First-principles data

compound; symmetry; method; volume per atom at 300 K (SCPH, PBEsol-corrected ML potential) [A^3/atom]; 300 K anharmonicity metric σ computed by SCPH with a machine-learned force field corrected to PBEsol; lab value
SmSF; P4/nmm; self-consistent phonons (a learned potential corrected by PBEsol, on DFT's structure as the potential relaxed it when warm); 16.97; 0.23; volume 17.18 Å³/atom (diffraction)